Computed values

When AlSeBr (P21/c) is calculated with HSE, the calculated band-gap energy is 4.58 eV.

We ran r2SCAN+rVV10 on 1T-PtS2 and found that its mean atomic volume is 18.7 Å³/atom. In the lab, PtS2 (P-3m1) shows a volume of 18.26 Å³/atom (diffraction).

When BaTe6 (P4/mmm) is calculated with r2SCAN+rVV10, the magnetization M is 0.00 Bohr magnetons per atom.

We ran HSE06+D3 on YCl3 (P6_3/mmc) and found that its calculated band-gap energy is 4.55 eV.